Simulation summary

With DFT-PBEsol, we obtain for Li2AuGa (space group No. 216) a D_calc of 7.927 g/cm3, a mean nearest-neighbour (NN) spacing of 2.672 Å, a lattice parameter a of 6.172 Å and a mean Au-site bond distance (CN = 8) of 2.672 Å. In the lab, Li2AuGa (F-43m) shows a = 6.188 Å.
With DFT-PBEsol, we obtain for Ni4N (space group No. 221) (+1% biaxial strain in the (110) plane) a D_calc of 8.237 g/cm3, a mean nearest-neighbour (NN) spacing of 1.988 Å, a d_min(Ni–first shell) of 1.838 Å, a maximum first-shell bond length around nickel of 2.626 Å and an ε_zz (z normal to the (110) plane) of -1.126 %.
With PBE+D3(BJ), we obtain for W3VS8 (space group P-6m2) a D_calc of 6.929 g/cm3, a mean nearest-neighbour (NN) spacing of 2.390 Å, a lattice parameter a of 3.150 Å, a lattice constant c of 23.95 Å and a mean V-site bond distance (CN = 6) of 2.343 Å.
With DFT-PBEsol, we obtain for TiGe2TaO6 (space group No. 225) a D_calc of 6.511 g/cm3, a mean nearest-neighbour (NN) spacing of 2.110 Å, a lattice parameter a of 7.827 Å and a mean Ti-site bond distance (CN = 6) of 1.941 Å.
With rev-vdW-DF2, we obtain for CdSnO2 (space group No. 99) a D_calc of 6.274 g/cm3, a mean nearest-neighbour (NN) spacing of 2.224 Å, a lattice parameter a of 3.973 Å, a lattice constant c of 4.411 Å and a mean Cd-site bond distance (CN = 4) of 2.235 Å.
Calculations on MoCl6 (space group Im-3m) with r2SCAN+rVV10 yield a D_calc of 2.161 g/cm3, a mean nearest-neighbour (NN) spacing of 2.291 Å, a lattice parameter a of 7.799 Å and an avg. 1NN shell distance (Cl site) of 2.291 Å.
Calculations on TiO2 (space group No. 194) with DFT-PBEsol yield a D_calc of 1.827 g/cm3, a mean nearest-neighbour (NN) spacing of 1.806 Å, a lattice parameter a of 5.903 Å, a lattice constant c of 9.622 Å and a mean Ti-site bond distance (CN = 4) of 1.806 Å. In the lab, TiO2 (phase not stated) shows a density of 4.24 g/cm³ (ceramic, true density).
With DFT-r2SCAN, we obtain for NbZr3Si4 (space group No. 47) a D_calc of 5.553 g/cm3, a mean nearest-neighbour (NN) spacing of 2.679 Å, a lattice parameter a of 3.701 Å, a cell length b of 3.801 Å, a lattice constant c of 10.18 Å and a mean Zr-site bond distance (CN = 12) of 3.047 Å.
With DFT-PBE, we obtain for Al3PAs2 (space group No. 20) a D_calc of 3.198 g/cm3, a mean nearest-neighbour (NN) spacing of 2.425 Å, a lattice parameter a of 5.660 Å, a cell length b of 16.97 Å and a lattice constant c of 5.659 Å.
With DFT-r2SCAN, we obtain for VSiC2 (space group No. 156) a D_calc of 3.937 g/cm3, a mean nearest-neighbour (NN) spacing of 1.901 Å, a lattice parameter a of 3.110 Å, a lattice constant c of 10.38 Å and a mean V-site bond distance (CN = 4) of 1.943 Å.
Calculations on GaInPAs (space group R3m) with DFT-r2SCAN yield a D_calc of 4.969 g/cm3, a mean nearest-neighbour (NN) spacing of 2.475 Å, a lattice parameter a of 4.081 Å, a lattice constant c of 20.19 Å and a mean In-site bond distance (CN = 4) of 2.565 Å.
With DFT-r2SCAN, we obtain for Mo2Ti2CN3 (space group No. 160) a D_calc of 7.143 g/cm3, a mean nearest-neighbour (NN) spacing of 2.114 Å, a lattice parameter a of 3.019 Å, a lattice constant c of 30.18 Å and a mean Mo-site bond distance (CN = 6) of 2.194 Å.
Calculations on Pb3C2Ge (space group No. 156) with DFT-r2SCAN yield a D_calc of 8.694 g/cm3, a mean nearest-neighbour (NN) spacing of 2.374 Å, a lattice parameter a of 3.958 Å, a lattice constant c of 10.11 Å and an avg. 1NN shell distance (Pb site) of 2.367 Å.
With DFT-PBEsol, we obtain for B2 MgGd (space group Pm-3m) a D_calc of 5.582 g/cm3, a mean nearest-neighbour (NN) spacing of 3.274 Å, a lattice parameter a of 3.780 Å and a mean Gd-site bond distance (CN = 8) of 3.274 Å. In experiments on it, the density is 5.442 g/cm³ (CsCl type, powder, 302 K, X-ray diffraction) and a = 3.82 Å (CsCl type).
With DFT-PBE, we obtain for zinc-blende Sn0.5Ge0.5 a D_calc of 5.296 g/cm3, a mean nearest-neighbour (NN) spacing of 2.691 Å, a lattice parameter a of 6.214 Å and a shortest distance between tin and a neighbouring atom of 2.691 Å.
With DFT-PBEsol, we obtain for Pd2GaSb (space group No. 31) a D_calc of 9.632 g/cm3, a mean nearest-neighbour (NN) spacing of 2.571 Å, a lattice parameter a of 3.735 Å, a cell length b of 5.988 Å, a lattice constant c of 6.235 Å and an avg. 1NN shell distance (Pd site) of 2.780 Å.
Calculations on ZrWSi2 (space group No. 187) with DFT-PBE yield a D_calc of 7.860 g/cm3, a mean nearest-neighbour (NN) spacing of 2.471 Å, a lattice parameter a of 3.920 Å, a lattice constant c of 5.258 Å and a mean Si-site bond distance (CN = 7) of 2.578 Å.
Calculations on TaPdGe (space group No. 189) with DFT-PBE yield a D_calc of 12.37 g/cm3, a mean nearest-neighbour (NN) spacing of 2.571 Å, a lattice parameter a of 6.581 Å, a lattice constant c of 3.864 Å and a mean Ta-site bond distance (CN = 11) of 2.896 Å.
Calculations on wurtzite AlSb with DFT-PBEsol yield a D_calc of 4.211 g/cm3, a mean nearest-neighbour (NN) spacing of 2.668 Å, a lattice parameter a of 4.350 Å, a lattice constant c of 7.158 Å and a mean Al-site bond distance (CN = 4) of 2.671 Å. Experimentally, AlSb (zincblende, F-43m) has a density of 4.22 g/cm³.
With DFT-PBEsol, we obtain for ordered Ta0.5Nb0.5C (space group No. 174) a D_calc of 10.37 g/cm3, a mean nearest-neighbour (NN) spacing of 2.152 Å, a lattice parameter a of 5.248 Å, a lattice constant c of 6.003 Å and a mean C-site bond distance (CN = 5) of 2.178 Å.
Calculations on AlSbO2Se2 (space group Cmmm) with DFT-PBEsol yield a D_calc of 5.545 g/cm3, a mean nearest-neighbour (NN) spacing of 2.127 Å, a lattice parameter a of 6.072 Å, a cell length b of 9.181 Å, a lattice constant c of 3.639 Å and a mean Sb-site bond distance (CN = 4) of 2.212 Å.
Calculations on MgGeZn2O4 (space group No. 46) with DFT-PBEsol yield a D_calc of 4.513 g/cm3, a mean nearest-neighbour (NN) spacing of 1.979 Å, a lattice parameter a of 6.577 Å, a cell length b of 7.932 Å, a lattice constant c of 8.229 Å and a mean Ge-site bond distance (CN = 4) of 2.148 Å.
Calculations on LiMn2S4 (space group No. 227) (-2.25% uniaxial strain along [110]) with DFT-PBE yield a D_calc of 3.434 g/cm3, a mean nearest-neighbour (NN) spacing of 2.335 Å, a d_min(S–first shell) of 2.331 Å, a maximum first-shell bond length around sulfur of 2.351 Å and an average strain perpendicular to the loading direction of 0.688 %.
With DFT-PBE, we obtain for Na3TiF8 (space group No. 63) a D_calc of 2.479 g/cm3, a mean nearest-neighbour (NN) spacing of 2.017 Å, a lattice parameter a of 7.318 Å, a cell length b of 14.13 Å, a lattice constant c of 6.967 Å and a mean Ti-site bond distance (CN = 6) of 1.894 Å.
With DFT-PBEsol, we obtain for La2Ni8ZnGa (space group No. 187) a D_calc of 8.508 g/cm3, a mean nearest-neighbour (NN) spacing of 2.495 Å, a lattice parameter a of 5.077 Å, a lattice constant c of 7.716 Å and a mean Zn-site bond distance (CN = 6) of 2.448 Å.
With DFT-PBE, we obtain for Cd2Mn2PAs (space group No. 99) a D_calc of 6.857 g/cm3, a mean nearest-neighbour (NN) spacing of 2.537 Å, a lattice parameter a of 4.141 Å, a lattice constant c of 6.223 Å and a mean Cd-site bond distance (CN = 13) of 3.139 Å.
Calculations on Ca2SnPCl3 (space group P4/mmm) with DFT-r2SCAN yield a D_calc of 2.952 g/cm3, a mean nearest-neighbour (NN) spacing of 2.846 Å, a lattice parameter a of 5.771 Å, a lattice constant c of 5.679 Å and a mean Cl-site bond distance (CN = 4) of 2.870 Å.
Calculations on ScAgCl4 (space group No. 10) with PBE+D3(BJ) yield a D_calc of 3.306 g/cm3, a mean nearest-neighbour (NN) spacing of 2.524 Å, a lattice parameter a of 5.793 Å, a cell length b of 3.729 Å, a lattice constant c of 6.855 Å and an interaxial angle β in the conventional cell of 92.27 deg.
With DFT-PBEsol, we obtain for HfSnTi2O8 (space group No. 3) a D_calc of 5.711 g/cm3, a mean nearest-neighbour (NN) spacing of 1.946 Å, a lattice parameter a of 5.449 Å, a cell length b of 5.460 Å, a lattice constant c of 5.756 Å and an interaxial angle β in the conventional cell of 117.8 deg.
With DFT-PBE, we obtain for ZrTaAlC (space group P-6m2) a D_calc of 8.210 g/cm3, a mean nearest-neighbour (NN) spacing of 2.399 Å, a lattice parameter a of 3.186 Å and a lattice constant c of 28.64 Å.
With DFT-PBEsol, we obtain for Zr3MoN4 (space group Cmmm) a D_calc of 7.838 g/cm3, a mean nearest-neighbour (NN) spacing of 2.236 Å, a lattice parameter a of 6.300 Å, a cell length b of 8.976 Å, a lattice constant c of 3.189 Å and a mean Zr-site bond distance (CN = 6) of 2.240 Å.
With DFT-PBE, we obtain for Sb2PAs (space group R3m) a D_calc of 5.050 g/cm3, a mean nearest-neighbour (NN) spacing of 2.647 Å, a lattice parameter a of 4.895 Å, a lattice constant c of 16.61 Å and a mean Sb-site bond distance (CN = 4) of 2.784 Å.